- Nb2Pt (space group No. 140), at 6 GPa: PET-MAD-S 1.6 (machine-learned potential) mean atomic volume 17.3 Å3/atom
- Cs2Rb2OAt2 (space group I4/mmm): PET-MAD-S 1.6+D3(BJ) (machine-learned potential) mean atomic volume 45.6 Å3/atom
- C4MoV4 (space group No. 87): GFN1-xTB (tight binding) mean atomic volume 9.5 Å3/atom
- CaLaPt2As2 (space group P-3m1): HSE06 mean atomic volume 21.9 Å3/atom
- cadmium sulphide (CdS) (space group No. 136), -1.2% uniaxial strain along [110]: PET-MAD-S 1.6 (machine-learned potential) mean atomic volume 26.4 Å3/atom [experiment: unstrained CdS (F-43m): volume = 24.81 Å³/atom (diffraction)]
- zinc germanium arsenide (ZnGeAs2) (space group No. 115): PET-MAD-S 1.6 (machine-learned potential) mean atomic volume 22.6 Å3/atom [experiment: ZnGeAs2 (I-42d): volume = 22.40 Å³/atom (diffraction)]
- BaAlAu2Ga (space group I-4m2): r2SCAN+D3(BJ)-ATM+SOC mean atomic volume 22.6 Å3/atom
- NbIO4F2 (space group P1): r2SCAN+D3(BJ) mean atomic volume 14.7 Å3/atom
- Al2BaGa2O8Sr (space group No. 147), +1% biaxial strain in the (0001) plane: WC mean atomic volume 14.3 Å3/atom
- NbTi3C4 (space group Pmmm): vdW-DF2 mean atomic volume 11.0 Å3/atom
- CMgTi2 (space group No. 166): PET-OMAD-S (machine-learned potential) mean atomic volume 15.0 Å3/atom
- SrBi2ZrO6 (space group R3), at 6 GPa: PBEsol mean atomic volume 14.6 Å3/atom
- Ba2ZrFeO6 (space group Fm-3m): HSE06 mean atomic volume 13.4 Å3/atom
- BInP2 (space group No. 160), +1.2% uniaxial strain along [1-100]: PET-OMAD-S (machine-learned potential) mean atomic volume 17.8 Å3/atom
- TaW (space group No. 67): r2SCAN mean atomic volume 16.9 Å3/atom
- BaNa2Y (space group No. 123): r2SCAN mean atomic volume 40.9 Å3/atom
- CSi7 (space group No. 121): GFN1-xTB (tight binding) mean atomic volume 18.7 Å3/atom
- zircon-type lutetium orthovanadate (space group No. 141): PBEsol mean atomic volume 12.7 Å3/atom [experiment: volume = 12.80 Å³/atom (298 K, diffraction)]
- CoAg3C6P6 (space group P-31m): LDA (remark: doubtful: it relaxed to a cell whose proportions differ from the given one's by over 8%) mean atomic volume 18.9 Å3/atom
- Br4Cl2Rb2Zr (space group No. 12): r2SCAN mean atomic volume 32.8 Å3/atom
- C2CdSSc4 (space group No. 187): r2SCAN mean atomic volume 17.1 Å3/atom
- Cu4MgSc (space group No. 216), -2% uniaxial strain along [111]: SevenNet-l3i5 (machine-learned potential) mean atomic volume 14.6 Å3/atom
- delafossite silver aluminum oxide (space group No. 166), -0.8% biaxial strain in the (0001) plane: r2SCAN mean atomic volume 10.8 Å3/atom [experiment: unstrained AgAlO2 (P63/mmc): volume = 11.09 Å³/atom (diffraction)]
- Ca3NP (space group No. 194): r2SCAN50 mean atomic volume 21.2 Å3/atom [experiment: Ca3NP (Pm-3m): volume = 21.16 Å³/atom (diffraction)]
- kesterite CZTSe: r2SCAN mean atomic volume 23.1 Å3/atom [experiment: Cu2ZnSnSe4 (I-42m): volume = 22.93 Å³/atom (diffraction)]
- AlGaSe2 (space group No. 8): rVV10 mean atomic volume 25.7 Å3/atom
- CsNaIn2Si2 (space group P4mm): optB86b-vdW mean atomic volume 30.2 Å3/atom
- CaLa2O6Sn (space group No. 146): LDA mean atomic volume 14.0 Å3/atom
- indium sulfide bromide (InSBr) (space group No. 12): r2SCAN+D3(BJ) mean atomic volume 28.7 Å3/atom
- ZrSnSSe3 (space group Cm): PET-OMat-S+D3(BJ) (machine-learned potential) mean atomic volume 24.5 Å3/atom
- AgAl5Cu4 (space group No. 123): HSE06 mean atomic volume 14.1 Å3/atom
- Sr4Te3 (space group No. 166): optB88-vdW mean atomic volume 40.6 Å3/atom